Computed values

crystal & space group & functional & volume per atom [Å³ per atom] & lab value \\
\hline
tetragonal ordered ZrAuAl$_{0.5}$Ga$_{0.5}$ & #115 & MACE-MPA-0 (machine-learned potential) & 21.1 & - \\
monoclinic Ag3 K1 Te2 & #12 & PET-OMat-S+D3(BJ) (machine-learned potential) & 26.5 & volume = 27.66 Å³/atom (diffraction) \\
orthorhombic Cd1 S1 Te2 Zn2 & #44 & PET-OMAD-S (machine-learned potential) & 26.8 & - \\
TiAl3 & Fmmm & PET-OMAD-S (machine-learned potential) & 15.6 & - \\
orthorhombic Ba1 F4 H2 O2 Te1 & #31 & GGA-PBEsol & 13.3 & - \\
hexagonal Mg2 Pt1 Sn1 & #194 & r2SCAN+SOC & 19.4 & - \\
tetragonal Nb1 Ti2 Zn3 & #123 & r2SCAN+D3(BJ) & 15.1 & - \\
triclinic ordered AgInTe$_{0.75}$Se$_{1.25}$ & #1 & HSE & 30.4 & - \\